First-principles data

When Mg₃P₂ (trimagnesium diphosphide) [Ia3̄] is calculated with r²SCAN (remark: without LO-TO splitting), the highest zone-center phonon frequency is 388 cm⁻¹.
When pseudo-hollandite TlCr₅S₈ is calculated with r²SCAN (remark: without LO-TO splitting), the highest zone-center phonon frequency is 378 cm⁻¹.
We ran GGA-PBEsol on Gd₃NbO₇ [C222₁] (remark: without LO-TO splitting) and found that its highest zone-center phonon frequency is 829 cm⁻¹.
When AgMgF₄ [P2₁/c] is calculated with r²SCAN (remark: without LO-TO splitting), the highest zone-center phonon frequency is 523 cm⁻¹.
We ran r²SCAN on Zr3O [P6322] (remark: without LO-TO splitting) and found that its highest zone-center phonon frequency is 425 cm⁻¹.
When Zn₃In₂O₆ [R3m] is calculated with r²SCAN (remark: without LO-TO splitting), the highest zone-center phonon frequency is 714 cm⁻¹.
When AsS₂ [P2₁] is calculated with r2SCAN+rVV10 (remark: without LO-TO splitting), the highest zone-center phonon frequency is 493 cm⁻¹.
We ran r2SCAN+rVV10 on Pb2(HF2)(PF6)F2 [P-1] (remark: has imaginary modes; without LO-TO splitting) and found that its highest zone-center phonon frequency is 1473 cm⁻¹.
We ran r²SCAN on Ta3O7F [Cmmm] (remark: has imaginary modes; without LO-TO splitting) and found that its highest zone-center phonon frequency is 896 cm⁻¹.
We ran r2SCAN+rVV10 on K₄CdBr₆ [R3̄c] (remark: without LO-TO splitting) and found that its highest zone-center phonon frequency is 169 cm⁻¹.
When InSi₂₃ [Pm3̄n] is calculated with r²SCAN (remark: without LO-TO splitting), the highest zone-center phonon frequency is 470 cm⁻¹.
When IO₂ (diiodine tetroxide) [P2₁/c] is calculated with r2SCAN+rVV10 (remark: without LO-TO splitting), the highest zone-center phonon frequency is 831 cm⁻¹. Measurements on it find a highest zone-centre phonon of 830 cm⁻¹ (Raman spectroscopy).
When SrSiO₃ (strontium metasilicate) [Pna2₁] is calculated with r²SCAN (remark: without LO-TO splitting), the highest zone-center phonon frequency is 1058 cm⁻¹.
When SrRu2O6 [P63/mcm] is calculated with r²SCAN (remark: without LO-TO splitting), the highest zone-center phonon frequency is 652 cm⁻¹. In experiments on SrRu2O6 (layered hexagonal, Ru honeycomb, P-31m), the highest zone-centre phonon is 632.5 cm⁻¹ (powder, 300 K, polarized Raman).
When maricite-type sodium iron(II) phosphate is calculated with r2SCAN+U (remark: without LO-TO splitting), the highest zone-center phonon frequency is 1122 cm⁻¹.
When Pd₃As₂S₈ [P3̄m1] is calculated with r2SCAN+rVV10 (remark: without LO-TO splitting), the highest zone-center phonon frequency is 515 cm⁻¹.
When RhO(OH) (rhodium(III) oxide hydroxide) [Pmn2₁] is calculated with r²SCAN (remark: without LO-TO splitting), the highest zone-center phonon frequency is 2000 cm⁻¹.
We ran r2SCAN+U on CrTiSnO₆ [P4₂nm] (remark: has imaginary modes; without LO-TO splitting) and found that its highest zone-center phonon frequency is 792 cm⁻¹.
When Hg₄Te₃Se [Pmn2₁] is calculated with r2SCAN+rVV10 (remark: without LO-TO splitting), the highest zone-center phonon frequency is 164 cm⁻¹.
When W2O4(PO4) [P212121] is calculated with r2SCAN+U (remark: has imaginary modes; without LO-TO splitting), the highest zone-center phonon frequency is 1124 cm⁻¹.
When EuMgF4 [Cmcm] is calculated with r²SCAN (remark: has imaginary modes; without LO-TO splitting), the highest zone-center phonon frequency is 610 cm⁻¹.
We ran r²SCAN on La₃CoWO₆S₃ [P6₃/m] (remark: without LO-TO splitting) and found that its highest zone-center phonon frequency is 770 cm⁻¹.
When Ba₂HfSeS₃ [Immm] is calculated with r2SCAN+rVV10 (remark: without LO-TO splitting), the highest zone-center phonon frequency is 355 cm⁻¹.
We ran r²SCAN on Ba₃CaRu₂O₉ [P6₃/mmc] (remark: has imaginary modes; without LO-TO splitting) and found that its highest zone-center phonon frequency is 798 cm⁻¹.